Computed values

In experiments on Zn2MoO4(TeO3) (P21), the volume is 14.14 Å³/atom (293 K, diffraction). According to r2SCAN+D3, Zn2MoO4(TeO3) (P21) (remark: D3 may have made this false) has an atomic volume of 13.8 A^3/atom.
As measured, EuTiO3 (Pm-3m) has a bulk modulus of 180.9 GPa (cubic perovskite, powder, 300 K, high-pressure x-ray diffraction). According to GGA-PBE, EuTiO3 (Pm-3m) has an incompressibility of 177 GPa.